Computed values

Formula  Space group  System  Method  Remark  Result  experiment
hexagonal NaClF₂  P6₃/mmc  -  PBEsol  without LO-TO splitting  highest phonon wavenumber at q = 0 (without LO–TO splitting) 602 cm⁻¹  -
tetragonal HfTiMoAu  P4mm  -  MACE-MPA-0 (machine-learned potential)  without LO-TO splitting  highest phonon wavenumber at q = 0 (without LO–TO splitting) 210 cm⁻¹  -
MgLu3Y2  P4/mmm  on the lattice of MgLa3Y2  HSE06  -  density of states N(E) averaged over approximately EF ± 0.2 eV 1.057 states/eV per atom  -
orthorhombic ScGaAl₂N₄  Cmmm  +1.5% [100] uniaxial strain, lateral dimensions fixed  TM  -  E(ε) − E(0) 2.924 meV/atom; σ (uniaxial, tension positive) 6.862 GPa  -
graphite (C)  P6₃/mmc  uniaxial strain ∥ [11̄00]: +1%  r²SCAN+rVV10  without LO-TO splitting  highest phonon wavenumber at q = 0 (without LO–TO splitting) 1598 cm⁻¹  unstrained C (hexagonal graphite, P63/mmc): highest zone-centre phonon = 1588 cm⁻¹ (infrared spectroscopy)
tetragonal YScRuAg  P4mm  -  PBEsol+DMFT  -  computed bandgap energy 0.00 eV  -
trigonal Ba₅Sb₄O₁₅  P3̄m1  -  r2SCAN  doubtful: the gap is so narrow that the bands may be inverted  direction-averaged hole mass mh (harmonic mean) 1.453 m0  -
rhombohedral Mg₃Hg₂Te₅  R3m  -  r2SCAN  -  average electron effective mass 0.08 m0  -
rhombohedral CsOsF₆  R3̄  uniaxial strain ∥ [11̄00]: +3%  GAM  -  volume per atom 19.5 Å^3/atom  -
CsRbPdCuCl6  I-4m2  -  WC  doubtful: it includes the strain energy of another functional's geometry  enthalpy of mixing ΔH_mix from the I4/mmm end members Cs₂PdCuCl₆ and Rb₂PdCuCl₆ 2.413 meV/atom  -
Al5As2Sb3  I-4m2  -2% biaxial strain in the (001) plane  MS0  -  volume per atom 26.4 Å^3/atom  -
monoclinic Sn₃GeS₄  Pm  -  r²SCAN+rVV10  -  ΔHf -0.51 eV/atom  -
tetragonal MgLaRu₂Ge₂  P4mm  -  PET-OMat-S (machine-learned potential)  -  Hill shear modulus 37.39 GPa; VRH Young's modulus 97.96 GPa; elastic constant C11 179.1 GPa; elastic constant C12 60.12 GPa; elastic constant C13 49.78 GPa; elastic constant C33 115.8 GPa  -
Ge2Sn4Se5Te  P3m1  -1% biaxial strain in the (11-20) plane  r2SCAN  -  unit-cell parameter a 4.140 Å; cell length c 21.61 Å; density 5.870 g/cm3; mean nearest-neighbor separation 2.801 Å; distance from germanium to the closest atom in its first coordination shell 2.701 Å; distance from Ge to its farthest first-shell neighbor 3.112 Å  -
orthorhombic Fe₂SnPb  Imm2  -  HSE06  -  volume per atom 20.4 Å^3/atom  -
tetragonal ZrNi₂Cu  I4/mmm  -  MACE-MPA-0 (machine-learned potential)  without LO-TO splitting  highest phonon wavenumber at q = 0 (without LO–TO splitting) 212 cm⁻¹  -
monoclinic LiHClBr  Cm  -  AFQMC  -  E_coh 2.859 eV/atom  -
tetragonal MgCd₂HgS₄  I4̄2m  (001) in-plane biaxial strain of +1%  r2SCAN  -  lowest optical-branch frequency at the BZ center (negative for an imaginary mode) 42.99 cm⁻¹; ⟨ε∞⟩ 5.501; isotropically averaged refractive index n(λ → ∞) 2.345  -
rhombohedral TiFeCo₃Au  R3m  -  r²SCAN+rVV10  doubtful  volume per atom 12.7 Å^3/atom  -
Hf2MoPd  Fm-3m  -  LDA  -  bulk modulus B0 191 GPa  -
monoclinic BiSb₃S₄Te₂  Cm  -  r²SCAN+D3(BJ)  -  volume per atom 27.5 Å^3/atom  -
LiRh2Mg  Fm-3m  -  r2SCAN  -  lowest optical-branch frequency at the BZ center (negative for an imaginary mode) 112.3 cm⁻¹  -
Ta2NbV3Mn6  Cmmm  -  PET-OMat-S (machine-learned potential)  -  volume per atom 13.2 Å^3/atom  -
monoclinic Sn₃Te₂I₂  C2/m  -  PBEsol  -  ΔHf -0.45 eV/atom  -